Computed values

TiPt8 (space group I4/mmm), [001] axis strained uniaxially by +1% / r2SCAN / average DOS within approximately ±0.2 eV of the Fermi level 0.895 states/eV per atom / elastic strain energy 0.736 meV per atom / uniaxial stress σ (positive in tension) 1.666 GPa
α-CO / LDA / volume per atom 17.0 Å³ per atom
AuCu7 (space group Fm-3m) / MACE-MPA-0 (machine-learned potential) (remark: without LO-TO splitting) / highest Γ-point phonon frequency 239 cm^-1
La3GeN (space group Pm-3m) / PET-OMat-S (machine-learned potential) / polycrystalline shear modulus in the Voigt-Reuss-Hill approximation 40.64 GPa / VRH Young's modulus 102.4 GPa / elastic constant C11 148.9 GPa / elastic constant C12 32.26 GPa / elastic constant C44 31.80 GPa / ν_VRH 0.260
Cd2Zn3S4Te (space group R3m) / HSE06 / theoretical E_gap 0.47 eV
C10H8I2N2Pt (space group C2/c) / r²SCAN+D3(BJ) (remark: doubtful) / hole conductivity effective mass (directional harmonic mean) 3.059 m_e
Mg2AgAu3Cd10 (space group Cm) / HSE06 / volume per atom 20.6 Å³ per atom
Fe3NiS6 (space group R-3) / r2SCAN (remark: doubtful) / magnetic moment per atom 0.60 μ_B/atom
Ga4NbSe8 (space group C2/m) / SevenNet-0 (machine-learned potential) / formation enthalpy -0.52 eV atom⁻¹
Se2I (space group C2/m) / rev-vdW-DF2 (remark: doubtful: the cell is unstable against strain in DFT) / compression modulus 20 GPa
Fe4Co8SiGe3 (space group Pm-3m) / r2SCAN / volume per atom 11.4 Å³ per atom
Ni4Cu5Ru3 (space group P3m1) / HSE06 / formation enthalpy 0.21 eV atom⁻¹
C6H4Br2O2Se (space group Pc), at 1 GPa / rVV10 / volume per atom 12.8 Å³ per atom [experiment: C6H4Br2O2Se (Pc) at ambient pressure: volume = 13.96 Å³/atom (120 K, diffraction)]
Hf2O3 (space group C2/m), [010] axis strained uniaxially by +1.5% / HSE06 / theoretical E_gap 0.00 eV
bcc Fe (space group Im-3m), uniaxial strain ∥ [111]: -2.4%, transverse dimensions constant / MVS / theoretical E_gap 0.00 eV [experiment: unstrained Fe (Im-3m): band gap = 0 eV (a metal, no gap)]
SnSeTe (space group P3m1) / rev-vdW-DF2 / average DOS within approximately ±0.2 eV of the Fermi level 0.554 states/eV per atom / mean magnitude of the group velocity on the Fermi surface 7.341 10⁵ m/s